SG4 run on Zn3Hg3Se4Te2 (space group Cm), (100) in-plane biaxial strain of -1.6% finished: volume = 27.0 Å³ per atom
DFT-r2SCAN run on Pd4Ni2Ge3 (space group Amm2), (001) in-plane biaxial strain of +2% finished: volume = 14.3 Å³ per atom
SevenNet-0 (machine-learned potential) run on CoFe5MnGe (space group P2/m), ordering with P2/m symmetry, 29% of pairs unlike finished: volume = 11.6 Å³ per atom
DFT-PBEsol run on Hf2YN3 (space group I4/mmm) finished: volume = 12.1 Å³ per atom
PET-OMAD-S (machine-learned potential) run on InTlTi6N2 (space group P4/mmm) finished: volume = 14.3 Å³ per atom
DFT-r2SCAN run on ordered RhPdSb0.5As0.5 (space group P4mm), uniaxial [110] strain of +2% finished: volume = 16.7 Å³ per atom
DFT-PBEsol run on AlNiTlF6 (space group P312) finished: volume = 15.3 Å³ per atom
SCAN+rVV10 run on BiAgRb2F6 (space group Fm-3m) finished: volume = 19.3 Å³ per atom
DFT-HSE06 run on MoCa2SrN4 (space group Pmn21), at 2 GPa finished: volume = 17.0 Å³ per atom
DFT (LDA) run on InBa3O (space group Pm-3m) finished: volume = 31.0 Å³ per atom
MACE-MPA-0 (machine-learned potential) run on Bi2NdO4Cl (space group P4/mmm) finished: volume = 18.1 Å³ per atom [expt.: volume 17.16 Å³/atom (diffraction)]
r²SCAN+D3(BJ)-ATM run on BaSr2AlO4F (space group I4/mcm) finished: volume = 14.7 Å³ per atom
r²SCAN+rVV10 run on TiV3Pb2Ge2 (space group P3m1) finished: volume = 18.8 Å³ per atom
CHGNet 0.3.0 (machine-learned potential) run on Ag3Cd (space group P63/mmc), (0001) in-plane biaxial strain of -1.5% finished: volume = 18.5 Å³ per atom
OFR2 run on NiCr3N (space group P-4m2) finished: volume = 10.4 Å³ per atom
MACE-MPA-0 (machine-learned potential) run on CoMoW2 (space group R-3m) finished: volume = 14.9 Å³ per atom
r²SCAN+rVV10 run on CaO6I2 (space group C2/c) finished: volume = 15.1 Å³ per atom [expt.: CaO6I2 (P21/c): volume 15.66 Å³/atom (diffraction)]
DFT-r2SCAN run on In8Al2P8BiSb (space group Pm) finished: volume = 26.6 Å³ per atom
DFT-HSE06 run on Na2H4InO4F (space group P4/nmm) finished: volume = 12.7 Å³ per atom
HSE06+D3(BJ) run on Mo2ZrO8 (space group P-3m1) finished: volume = 15.4 Å³ per atom [expt.: Mo2ZrO8 (C2/c): volume 13.00 Å³/atom (diffraction)]
DFT-r2SCAN run on CuMg2 (space group Fm-3m) finished: volume = 20.2 Å³ per atom [expt.: CuMg2 (Fddd): volume 18.22 Å³/atom (diffraction)]
GFN1-xTB (tight binding) run on W3Se4STe (space group Cm), at 1 GPa finished: volume = 18.2 Å³ per atom
DFT-r2SCAN run on ordered Mg0.5Cd0.5Te (space group Pmn21) finished: volume = 34.5 Å³ per atom
DFT-PBEsol run on Ti4FeZn (space group P4/mmm) finished: volume = 14.7 Å³ per atom